{"compound": "NiGaO3", "system": "(001) film, about 9 Å thick ({0001} on the underlying hexagonal axes), with In for the outermost Ga", "method": "PBEsol", "ionization potential (IP) [eV]": 4.1}
{"compound": "orthorhombic Be2CdSe3", "space_group": "Fdd2", "system": "(010)-oriented surface, 17.4 Å thin film", "method": "HLE17", "ionization potential (IP) [eV]": 7.1}
{"compound": "triclinic BaI4", "space_group": "P-1", "system": "(100)-oriented surface, 23.0 Å thin film", "method": "r2SCAN+D3(BJ)-ATM", "ionization potential (IP) [eV]": 6.3}
{"compound": "hexagonal SrAuBi", "space_group": "P63mc", "system": "(11-20)-oriented surface, 4.8 Å thin film", "method": "LDA", "ionization potential (IP) [eV]": 3.7}
{"compound": "MgPb3S2Se2", "space_group": "R-3m", "system": "(10-10) surface, 3.6 Å film", "method": "PBEsol", "ionization potential (IP) [eV]": 4.4}
{"compound": "CsK2Sb", "space_group": "Fm-3m", "system": "(110) surface, 6.0 Å film", "method": "HSE06", "ionization potential (IP) [eV]": 2.2, "experimental value": "CsK2Sb (Fm-3m): ionisation energy 1.93 eV (film, photoemission spectral response)"}
{"compound": "KSnH", "space_group": "Ama2", "system": "(100) surface, 14.0 Å film", "method": "TASK", "ionization potential (IP) [eV]": 2.6}
{"compound": "PtTeCl2", "system": "neutral Te-on-Pt antisite defect (Te_Pt) in a sheet, 32 atoms per supercell", "method": "WC", "ionization potential (IP) [eV]": 6.6}